Compound  Symmetry  Theory  Remark  Volume [Å³ per atom]  lab value
VWN₂  No. 44  DFT-PBE  -  9.5  -
SnTiO₄  No. 65  rigid-ion Morse (force field)  -  11.2  -
A15 Nb₃Pb  No. 223  DFT-PBE  -  19.5  volume = 18.96 Å³/atom (diffraction)
RuCuAl₄  No. 97  DFT-PBEsol  -  15.0  -
IrNiSi₂  No. 25  MACE-MPA-0 (machine-learned potential)  -  12.6  -
ordered CdIn₁.₅Ga₀.₅S₄  No. 5  DFT-PBEsol  -  24.3  -
Ga₃Al₂NP₄  No. 160  DFT-PBEsol  -  18.4  -
Ag₂MgGeS₄  No. 40  PET-MAD-S 1.6+D3(BJ) (machine-learned potential)  -  22.0  -
W  -  DFT-PBE  -  16.1  volume = 15.85 Å³/atom (298 K, diffraction)
Mg2SiGeN4  Pc  PET-MAD-S 1.6 (machine-learned potential)  -  11.2  -
NaCl-type ZnSe  -  DFT-PBEsol  -  18.4  ZnSe (F-43m): volume = 22.76 Å³/atom (diffraction)
ordered Ga₀.₂₅Al₀.₇₅P₀.₇₅As₀.₂₅  No. 8  DFT-PBEsol  -  21.0  -
ordered Al₀.₂₅Ga₀.₇₅Sb  No. 215  PET-MAD-S 1.6 (machine-learned potential)  -  29.1  -
SnPbGe₂Se₄  No. 123  optB88-vdW  -  26.9  -
NiFe  No. 187  DFT-PBEsol  -  10.7  NiFe (P4/mmm): volume = 11.49 Å³/atom (diffraction)
ordered CdTe₀.₅S₀.₅  No. 115  DFT-PBE  -  30.9  -
spinel FeCo₂O₄  -  PET-OMat-S (machine-learned potential)  -  10.0  -
YScTa₂Ga₄As₄  No. 21  DFT-PBE  -  18.0  -
PbSi3CGe3  Cm  MACE-MPA-0 (machine-learned potential)  doubtful: it relaxed to a cell whose proportions differ from the given one's by over 8%  20.3  -
VO2  I41/amd  DFT (LDA)  -  10.3  VO2 (P21/c): volume = 9.79 Å³/atom (diffraction)
MgCdCl4  C2/m  PBE+D3(BJ)  -  23.7  -
beta-Zn2V2O7  C2/m  PET-MAD-S 1.6 (machine-learned potential)  -  12.1  volume = 12.71 Å³/atom (diffraction)
PbSiGe₁₀  No. 1  vdW-DF  -  24.8  -
ordered Ge₀.₇₅Si₀.₂₅  No. 12  DFT-PBEsol  -  22.1  -
TiSiC₂  No. 160  DFT-PBE  -  11.9  -
ordered Ga₀.₈Al₀.₂As  No. 82  DFT-PBEsol  -  23.0  -
RuPtNi4Si6  I-42m  PET-OMat-S (machine-learned potential)  -  13.7  -
ordered In₀.₅Ga₀.₅As₀.₅Sb₀.₅  No. 160  DFT-PBEsol  -  28.4  -
IrPdGe₂  No. 26  DFT-PBEsol  -  15.6  -
AgCo₃  No. 221  PET-OMat-S (machine-learned potential)  -  12.6  -
Nb₆O₃SiC₂  No. 5  DFT-PBEsol  -  11.9  -
Al2S3  R-3c  DFT-r2SCAN  -  17.2  -